## AgSbSn (F$\bar{4}$3m, cubic), uniaxial strain ε = +0.75% along [001]
LDA results
calculated band-gap energy: 0.00 eV

## IrNb$_{2}$Ru$_{5}$ (Amm2, orthorhombic), using the V$_{2}$Ru$_{5}$Ir cell parameters
HSE06 results
calculated band-gap energy: 0.00 eV

## Pt4Ge (Cmmm)
HSE06 results
calculated band-gap energy: 0.00 eV

## S (Cmme, orthorhombic)
rev-vdW-DF2 results
calculated band-gap energy: 0.86 eV
expt.: S (Fddd): band gap = 2.65 eV (298 K)

## AsBiO$_{4}$ (I4$_{1}$/a, tetragonal), -1.5% equibiaxial strain in (110)
HSE06 results
calculated band-gap energy: 4.33 eV

## In$_{2}$SnTe (I$\bar{4}$2d, tetragonal)
r2SCAN+D3(BJ) results
remark: doubtful: the gap is so narrow that the bands may be crossed or inverted
calculated band-gap energy: 0.12 eV

## beta-LiAl (Fd-3m), +1.5% biaxial strain in the (110) plane
HSE06 results
calculated band-gap energy: 0.00 eV
expt.: unstrained LiAl (NaTl type, Fd-3m): band gap = 0 eV (metallic, no gap)

## As$_{2}$BaMgSr (Cmc2$_{1}$, orthorhombic), under 1.5 GPa
SG4 results
calculated band-gap energy: 0.74 eV

## C$_{3}$GeSi$_{4}$ (P$\bar{4}$3m, cubic)
PBEsol+D3(BJ) results
calculated band-gap energy: 0.00 eV

## LiNbO3-type O$_{3}$TiZn (R3c, rhombohedral)
HSE06 results
calculated band-gap energy: 4.61 eV
expt.: O3TiZn (R-3): band gap = 3.1 eV

## HfN (P6$_{3}$/mmc, hexagonal)
SCAN results
calculated band-gap energy: 0.00 eV
expt.: HfN (Fm-3m): band gap = 0 eV (a metal, no gap)

## B$_{3}$InN$_{4}$ (P$\bar{4}$3m, cubic), +2% equibiaxial strain in (111)
HSE06 results
calculated band-gap energy: 4.49 eV

## Bi2Sn2O7 (C2/m)
B3PW91 results
calculated band-gap energy: 3.21 eV
expt.: Bi2Sn2O7 (phase not stated): optical gap = 2.79 eV (powder, direct-transition Tauc plot, UV-vis diffuse reflectance)

## MoPd$_{3}$Se$_{8}$ (R$\bar{3}$, rhombohedral)
r²SCAN results
calculated band-gap energy: 0.00 eV

## Y2LuAlS6 (R3)
GGA-PBEsol results
calculated band-gap energy: 2.09 eV

## GaBP2 (P3m1), +2.4% biaxial strain in the (10-10) plane, other dimensions held
sX-LDA results
calculated band-gap energy: 0.47 eV

## As$_{4}$BeCaSi$_{2}$ (I$\bar{4}$, tetragonal)
HSE06 results
calculated band-gap energy: 1.53 eV

## Co2FeSi (Fm-3m), +2.25% biaxial strain in the (001) plane
HSE06 results
calculated band-gap energy: 0.00 eV

## ordered AgBr$_{0.2}$I$_{0.8}$ (I4/mmm, tetragonal)
optB88-vdW results
calculated band-gap energy: 0.66 eV

## Bi$_{2}$Cu$_{2}$O$_{2}$SSe (P4mm, tetragonal), uniaxial strain ε = +1.2% along [001]
HSE06+D3(BJ) results
calculated band-gap energy: 1.44 eV
expt.: unstrained BiCuOS0.5Se0.5 (alloy, P4/nmm): band gap = 0.89 eV (infrared diffuse reflectance)

## C$_{2}$HfN$_{2}$Nb$_{3}$ (P3m1, trigonal)
r2SCAN-L results
calculated band-gap energy: 0.00 eV

## HfTi2S6 (P-31m), on the lattice of HfNb2S6
HSE03+SOC results
calculated band-gap energy: 0.67 eV

## InNY$_{3}$ (Pm$\bar{3}$m, cubic), +2.25% biaxial strain in (001), no Poisson relaxation
WC results
calculated band-gap energy: 0.00 eV

## AlSeSi (R$\bar{3}$m, rhombohedral)
rev-vdW-DF2 results
calculated band-gap energy: 1.16 eV